Crystal & Symmetry & experiment & Theory & Volume per atom [Å³ per atom] \\
\hline
galena (PbS) & - & volume 25.91 Å³/atom (150 K, diffraction) & r²SCAN+rVV10 & 26 \\
BiLaSr$_4$Te$_4$ & I4/m & - & r²SCAN+rVV10 & 37 \\